{"compound": "Co1 F6 Ga1 Li1", "space_group": "P321", "method": "PBE+U", "maximum atom-resolved spin moment [Bohr magnetons]": 2.810}
{"compound": "C2 Fe4 Ir1 Sc3", "space_group": "P4/mbm", "method": "GGA-PBE", "maximum atom-resolved spin moment [Bohr magnetons]": 0.390}
{"compound": "F6 Mg1 Mn1 Rb1", "space_group": "Imma", "method": "r²SCAN", "maximum atom-resolved spin moment [Bohr magnetons]": 3.730}
{"compound": "Al1 Bi2 Fe1 O6", "space_group": "R3", "method": "mBJ", "remark": "not the ground state", "maximum atom-resolved spin moment [Bohr magnetons]": 4.125}
{"compound": "gadolinium oxide (Gd2O3)", "space_group": "P-4m2", "method": "GGA-PBEsol", "maximum atom-resolved spin moment [Bohr magnetons]": 6.754, "total-energy difference E − E_Ia-3 [meV/atom]": 213.5}
{"compound": "F6 Fe1 Mn1 Tl1", "space_group": "C2/c", "method": "PBE+U", "maximum atom-resolved spin moment [Bohr magnetons]": 4.660}
{"compound": "Ba2Mn2Sb2O", "space_group": "P63/mmc", "system": "+2% biaxial strain in the (0001) plane", "method": "HSE06", "maximum atom-resolved spin moment [Bohr magnetons]": 4.430}
{"compound": "Cr1 Na1 Se2", "space_group": "R-3m", "system": "+0.75% uniaxial deformation along [1-100]", "method": "LDA", "maximum atom-resolved spin moment [Bohr magnetons]": 3.322, "observed": "unstrained Cr1 Na1 Se2 (R-3m): ordered moment = 2.36 μB (for Cr, powder neutron diffraction)"}
{"compound": "Co1 F6 Ti1", "space_group": "P4/mmm", "system": "ordered P4/mmm structure with 67% unlike-atom pairs", "method": "HSE03", "remark": "doubtful: the run may have ended in a false, metastable or unconverged electronic or spin state", "maximum atom-resolved spin moment [Bohr magnetons]": 3.713}
{"compound": "CaVS3", "space_group": "P4mm", "system": "spins ferromagnetic", "method": "GGA-PBEsol", "maximum atom-resolved spin moment [Bohr magnetons]": 0.957}
{"compound": "Cs2 F5 Fe1 Rb1", "space_group": "P4/mbm", "method": "PBE+U", "maximum atom-resolved spin moment [Bohr magnetons]": 3.770}
{"compound": "Ag2CdMnCl6", "space_group": "R3", "method": "HSE03", "maximum atom-resolved spin moment [Bohr magnetons]": 4.541}
{"compound": "Ca2 Co1 O7 Si2", "space_group": "P-421m", "system": "FM spin arrangement", "method": "r2SCAN0", "maximum atom-resolved spin moment [Bohr magnetons]": 2.740, "observed": "Ca2 Co1 O7 Si2 (P-421m): ordered moment = 3.1 μB (for Co, give or take 0.2, at 2 K, by neutron diffraction, on a single crystal)"}
{"compound": "Li6CoB4O10", "space_group": "P-1", "method": "PBE+U", "maximum atom-resolved spin moment [Bohr magnetons]": 2.740}
{"compound": "Ce2NAs", "space_group": "P3m1", "method": "r²SCAN", "maximum atom-resolved spin moment [Bohr magnetons]": 0.881}
{"compound": "Cs4 F12 Mn1 Ni3", "space_group": "R-3m", "method": "r²SCAN", "maximum atom-resolved spin moment [Bohr magnetons]": 4.642}
{"compound": "In2 Mn1 Sn1 Te4", "space_group": "I-42m", "method": "rSCAN", "maximum atom-resolved spin moment [Bohr magnetons]": 4.166}
{"compound": "CrSBr", "space_group": "Pmmn", "system": "+1.6% uniaxial strain along [001], other dimensions held", "method": "LDA (VWN)", "maximum atom-resolved spin moment [Bohr magnetons]": 2.779, "observed": "unstrained CrSBr (orthorhombic FeOCl-type, Pmmn): ordered moment = 3.09 μB (for Cr, 1.8 K, neutron powder diffraction)"}
{"compound": "RbVReO6", "space_group": "Ima2", "method": "PBE+U", "maximum atom-resolved spin moment [Bohr magnetons]": 1.000}
{"compound": "KGdO2", "space_group": "R-3m", "method": "WC+U", "maximum atom-resolved spin moment [Bohr magnetons]": 6.901}
{"compound": "VNbO4", "space_group": "P-4m2", "system": "on the lattice of LuNbO4", "method": "GGA-PBEsol", "remark": "doubtful", "maximum atom-resolved spin moment [Bohr magnetons]": 1.398}
{"compound": "Fe3 Li3 O8 Sb1", "space_group": "C2/m", "method": "r²SCAN", "maximum atom-resolved spin moment [Bohr magnetons]": 4.050}
{"compound": "Ca1 F4 Fe1", "space_group": "I4/mcm", "method": "GGA-PBEsol", "maximum atom-resolved spin moment [Bohr magnetons]": 3.643}
{"compound": "S1 Te1 V1", "system": "two-dimensional (2D) nanosheet", "method": "GGA-PBE", "maximum atom-resolved spin moment [Bohr magnetons]": 1.139}